DFT results

At the PBE+D3(BJ) level, an antimony dopant on a sulfur site (Sb$_{S}$) in orthorhombic SiS$_2$ (site fraction 1/24) shows an a of 5.332 Å, a b-axis lattice constant of 9.766 Å, a unit cell dimension c of 5.554 Å, an average distance from the dopant site to its 2 nearest neighbors of 2.566 Å and a relative change in volume per atom of 1.806 %.

According to LDA, Sr substituting for K in KNaH2 (P4/mmm) (25% Sr) has an a of 3.625 Å, a unit cell dimension c of 5.097 Å, an average distance from the dopant site to its 6 nearest neighbors of 2.450 Å and a relative change in volume per atom of -1.127 %.

According to r2SCAN, Al substituting for Ga in Li2AuGa (F-43m) (1 in 8) has an a of 6.159 Å, an average distance from the dopant site to its 8 nearest neighbors of 2.664 Å and a relative change in volume per atom of -0.161 %.

At the PBEsol level, a tin dopant on a bismuth site (Sn$_{Bi}$) in Li$_6$SbBi (R$\bar{3}$m, rhombohedral) (-0.5% biaxial strain in the (0001) plane (cubic {111}), 1 in 4 substituted) shows an a of 4.621 Å, a unit cell dimension c of 22.88 Å, an average distance from the dopant site to its 8 nearest neighbors of 2.825 Å and a relative change in volume per atom of 0.182 %.

At the r2SCAN level, NbWCN (Pmma) shows an a of 5.548 Å, a b-axis lattice constant of 2.961 Å and a unit cell dimension c of 5.126 Å.

At the PBE level, a lanthanum dopant on a magnesium site (La$_{Mg}$) in MgZn$_2$O$_3$ (P2$_1$, monoclinic) (site fraction 1/4) shows an a of 3.382 Å, a b-axis lattice constant of 5.391 Å, a unit cell dimension c of 8.829 Å, an average distance from the dopant site to its 4 nearest neighbors of 2.270 Å and a relative change in volume per atom of 6.766 %.

According to PBEsol, a selenium dopant on a tellurium site (Se$_{Te}$) in InTe (I4/mcm, tetragonal) (site fraction 1/16) has an a of 8.253 Å, a unit cell dimension c of 7.006 Å, an average distance from the dopant site to its 2 nearest neighbors of 2.636 Å and a relative change in volume per atom of -0.847 %.

At the r2SCAN level, a phosphorus dopant on a sulfur site (P$_{S}$) (next to 1 Ta and 2 W) in a sheet of TaWMoS$_6$ (site fraction 1/30) shows an a of 3.249 Å, a b-axis lattice constant of 16.92 Å, a z$_{max}$ − z$_{min}$ of the atomic positions of 3.123 Å, an average distance from the dopant site to its 3 nearest neighbors of 2.445 Å and an areal strain based on area per atom of 0.070 %.

At the PBEsol level, NaPdPb (Fmmm) shows an a of 5.666 Å, a b-axis lattice constant of 9.029 Å, a unit cell dimension c of 10.27 Å, a density of 8.511 g/cm^3, an average nearest-neighbour interatomic distance of 2.881 Å and an average distance from Pd to its 10 nearest neighbors of 2.899 Å.

At the PBEsol level, a bismuth dopant on a chromium site (Bi$_{Cr}$) in CrReO$_4$ (P$\bar{4}$3m, cubic) (site fraction 1/8) shows an a of 4.366 Å, an average distance from the dopant site to its 4 nearest neighbors of 2.381 Å and a relative change in volume per atom of 3.269 %.

According to PBEsol, MgAl (P2/m, monoclinic) has an a of 5.116 Å, a b-axis lattice constant of 2.979 Å, a unit cell dimension c of 7.687 Å, a density of 2.209 g/cm^3, an average nearest-neighbour interatomic distance of 2.897 Å and a conventional unit-cell parameter β of 99.22 degrees.

According to r2SCAN, CaCd2P2 (P-3m1) has an a of 4.291 Å, a unit cell dimension c of 7.047 Å, a density of 4.829 g/cm^3, an average nearest-neighbour interatomic distance of 2.696 Å and a shortest interatomic distance of 2.620 Å. In the lab, it shows a = 4.277, c = 7.031 Å (diffraction) and a density of 4.87 g/cm³ (CaAl2Si2 type, X-ray density, X-ray diffraction).

At the LDA level, a film with its surfaces parallel to the (100) planes of TaTiSi$_2$ (ca. 10 Å thick, in the ordered crystal's own setting) shows an a of 4.453 Å, a b-axis lattice constant of 7.452 Å, an average nearest-neighbour interatomic distance of 2.538 Å and a z$_{max}$ − z$_{min}$ of the atomic positions of 8.864 Å.

At the PBEsol level, Ba3HfTi2O9 (Cm) shows an a of 9.906 Å, a b-axis lattice constant of 5.711 Å and a unit cell dimension c of 7.003 Å.

According to PBEsol, LuScSi$_2$O$_7$ (C2, monoclinic) has an a of 6.616 Å, a b-axis lattice constant of 8.630 Å, a unit cell dimension c of 4.700 Å, a density of 4.911 g/cm^3, an average nearest-neighbour interatomic distance of 1.726 Å and a conventional unit-cell parameter β of 102.0 degrees.

According to LDA, Ga3Al2P5 (Cm) has an a of 12.68 Å, a b-axis lattice constant of 3.825 Å, a unit cell dimension c of 9.366 Å, a density of 3.511 g/cm^3, an average nearest-neighbour interatomic distance of 2.339 Å and a conventional unit-cell parameter β of 119.5 degrees.